DFT results

| crystal | space group | system | functional | result | experiment |
|---|---|---|---|---|---|
| zinc-blende CdTe | F-43m | - | r2SCAN+D3 | NAC-corrected ω$_{max}$ at Γ 166 1/cm; zone-centre longitudinal optic mode frequency 166 1/cm | zone-centre LO phonon = 169.1 cm⁻¹ |
| hercynite (FeAl$_2$O$_4$) | - | - | optB86b-vdW | atomic volume 9.7 A^3/atom | volume = 9.69 Å³/atom (diffraction) |
| CsVO$_3$ | #57 | - | revTPSS | calculated minimum direct band gap 3.24 eV | - |
| KTaO$_3$ | #221 | on the r2SCAN structure | r2SCAN with independent particles and G0W0's gap | high-frequency dielectric constant 4.31 | electronic permittivity = 4.592 |